Se3SiSn (R-3, rhombohedral) / PBEsol / mean atomic volume: 24 A^3/atom
AlB2P3 (P3m1, trigonal) / r2SCAN / mean atomic volume: 14 A^3/atom
BaMg2Si2Sr (P4mm, tetragonal) / r2SCAN / mean atomic volume: 27 A^3/atom
CuRh2Si2 (P4/mbm, tetragonal) / SevenNet-0 (machine-learned potential) / mean atomic volume: 14 A^3/atom
ZrVC (Cmmm) / PBEsol / mean atomic volume: 14 A^3/atom
Ca3PbSn2Te6 (C2/m, monoclinic), -0.5% biaxial strain in the (001) plane / PET-OMAD-S (machine-learned potential) / mean atomic volume: 31 A^3/atom
As2In3 (P-3m1, trigonal) / SOGGA11 / mean atomic volume: 26 A^3/atom
AlHg2I4In (P1, triclinic), +0.75% biaxial strain in the (001) plane / PBEsol / mean atomic volume: 37 A^3/atom
NiPTa (P-6m2, hexagonal) / LDA / mean atomic volume: 13 A^3/atom
KLiMgTe2 (I-4m2, tetragonal) / rSCAN / mean atomic volume: 31 A^3/atom
Ge3O8Ti (C222, orthorhombic) / LDA / mean atomic volume: 10 A^3/atom
As3Nb4Rh4Sb (P-43m, cubic) / HSE06 / mean atomic volume: 18 A^3/atom
lithium niobite (P63/mmc, hexagonal) / r2SCAN / mean atomic volume: 10 A^3/atom; vs measured: volume = 9.66 Å³/atom (diffraction)
Hf2N4NbZr (P-6m2, hexagonal) / HSE06 / mean atomic volume: 11 A^3/atom
Al2Se4Te (I4/m, tetragonal), -2% uniaxial strain along [110] / PBEsol / mean atomic volume: 25 A^3/atom
elpasolite (AlF6K2Na) / r²SCAN0 / mean atomic volume: 13 A^3/atom; vs measured: volume = 13.36 Å³/atom (diffraction)